Computed values

Task: estimate the HSE06 hybrid DFT result for C4H4CuN2O4Re (P21/c, No. 14).
Answer: calculated band gap 2.3 eV

Task: estimate the r2SCAN meta-GGA result for Sc6Ru2Bi (Immm).
Answer: mean Bader charge (Sc) 1.23 e, mean Bader charge (Ru) -2.73 e and mean Bader charge (Bi) -1.93 e

Task: estimate the r2SCAN meta-GGA result for AuMo3N (Pm-3m, No. 221).
Answer: field gradient Vzz (Mo) -11.6 ×10²¹ V/m², field gradient's asymmetry (Mo) 0.00, quadrupole coupling size (Mo) 6.18 MHz, highest NQR line (Mo) 1.85 MHz, field gradient Vzz (Au) 0.00 ×10²¹ V/m² and field gradient Vzz (N) 0.00 ×10²¹ V/m²

Task: estimate the r2SCAN meta-GGA result for Ir2LaV2 (I4/mmm, No. 139).
Answer: electrons per atom (filled shells, La 5d) 2.3, band centre from the Fermi level (filled shells, La 5d) -2.55 eV, electrons per atom (filled shells, La 4f) 0.2, band centre from the Fermi level (filled shells, La 4f) -2.19 eV, electrons per atom (filled shells, V 3d) 3.8 and band centre from the Fermi level (filled shells, V 3d) -2.38 eV

Q: What does r2SCAN+U give for Zn2Cr5(PO4)6 (P-1)?
A: The elastic constant (C44) is 83.2 GPa, the elastic constant (C55) is 56.2 GPa, the elastic constant (C66) is 59.9 GPa, the elastic constant (C14) is -14.2 GPa, the elastic constant (C15) is -12.8 GPa and the elastic constant (C16) is 1.0 GPa.

Task: estimate the r2SCAN meta-GGA result for Al2CoIr (Fm-3m, No. 225).
Answer: states at Fermi level with spin-orbit coupling 0.24 per eV per atom and cohesive energy with spin-orbit coupling 5.36 eV/atom

Task: estimate the r2SCAN meta-GGA result for Cr3Na2Se4Te2 (C2/m, No. 12).
Answer: electrons per atom (filled shells, Se 4p) 4.7 and band centre from the Fermi level (filled shells, Se 4p) -2.70 eV

Q: What does r2SCAN + spin-orbit coupling give for BaBr3Tl (Cmcm, No. 63)?
A: The valence spin splitting is 0.00 meV, the valence spin splitting coefficient α is 0.00 eV Å, the conduction spin splitting is 0.00 meV and the conduction spin splitting coefficient α is 0.00 eV Å.

Q: What does r2SCAN+rVV10 give for Br8Ga2Pd (C2/m, No. 12)?
A: The distance to the next valence band is 0.00 eV.

Q: What does r2SCAN meta-GGA give for B4ScTi (P6/mmm, No. 191)?
A: The reflectance (450 nm) is 50 %, the reflectance (550 nm) is 46 %, the reflectance (633 nm) is 44 % and the reflectance (650 nm) is 44 %.

Q: What does HSE06 hybrid DFT give for Cs4CuGe2O7 (P-1, No. 2)?
A: The calculated least direct gap is 3.89 eV.

Q: What does r2SCAN+U shifted to the HSE06 gap give for NaO5SiU (C2/c, No. 15)?
A: The refractive index at 589 nm (at 13° from a) is 1.80, the refractive index at 589 nm (along b) is 1.82 and the refractive index at 589 nm (at 12° from c) is 1.90.

Task: estimate the r2SCAN meta-GGA result for orthorhombic lanthanum dititanate (Cmc21, No. 36).
Answer: volume 13 Å³/atom
In the lab, La2Ti2O7 (P21) shows a volume of 12.65 Å³/atom (diffraction).

Task: estimate the r2SCAN meta-GGA result for AsSSc2 (R-3m, No. 166).
Answer: states at the Fermi level 0.37 per eV per atom

Task: estimate the r2SCAN + spin-orbit coupling result for CuRb3Te2 (R-3c, No. 167).
Answer: r2SCAN gap with the coupling 2.13 eV

Q: What does r2SCAN meta-GGA give for AlCuGaLa (R3m, No. 160)?
A: The interband ε2 (3 eV) is 13 and the interband ε2 (5 eV) is 8.9.

Task: estimate the r2SCAN meta-GGA result for Au2InY2 (P4/mbm, No. 127).
Answer: mean Bader charge (Y) 1.76 e, mean Bader charge (Au) -1.58 e and mean Bader charge (In) -0.36 e

Task: estimate the r2SCAN meta-GGA result for InTi6V (R-3m, No. 166).
Answer: unscreened plasma energy of free electrons 2.06 eV, lowest plasmon 15.69 eV, sunlight absorbed by an opaque piece 48 %, daylight through a 10 nm film 23 %, width of hyperbolic range 0.00 eV and mean interband ε2 from 800 to 2500 nm 30

Task: estimate the r2SCAN meta-GGA result for AgF6Fr2Ir (Fm-3m, No. 225).
Answer: energy above hull 42 meV/atom, density 7.86 g/cm³ and formation energy with spin-orbit coupling -2.136 eV/atom

Task: estimate the r2SCAN meta-GGA result for Al2PdPt2 (P4/mbm, No. 127).
Answer: plasma frequency 5.05 eV, rms Fermi velocity 6.71 ×10⁵ m/s, resistivity times mean free path 13.9 ×10⁻¹⁶ Ω m², lowest plasma frequency 4.50 eV, highest plasma frequency 6.01 eV and resistivity times mean free path along best axis 9.54 ×10⁻¹⁶ Ω m²

Task: estimate the r2SCAN meta-GGA result for CoMo2Pt8 (C2/m, No. 12).
Answer: nearest neighbours (Mo–Pt) 2.71 Å, nearest neighbours (Pt–Pt) 2.71 Å and nearest neighbours (Co–Pt) 2.74 Å

Task: estimate the r2SCAN meta-GGA result for Mg4PdSr (Pmma, No. 51).
Answer: quadrupole coupling size (Pd) 50.6 MHz and highest NQR line (Pd) 14.0 MHz

Q: What does r2SCAN meta-GGA give for La2AuAs2O (C2/m)?
A: The field gradient Vzz (O) is 0.57 ×10²¹ V/m², the field gradient's asymmetry (O) is 0.80, the quadrupole coupling size (O) is 0.352 MHz and the highest NQR line (O) is 0.096 MHz.

Task: estimate the r2SCAN meta-GGA result for SrAuZn2Al (Imm2).
Answer: mean Bader basin volume (Sr) 18.9 Å³, mean Bader basin volume (Au) 31.6 Å³, mean Bader basin volume (Zn) 19.8 Å³ and mean Bader basin volume (Al) 13.8 Å³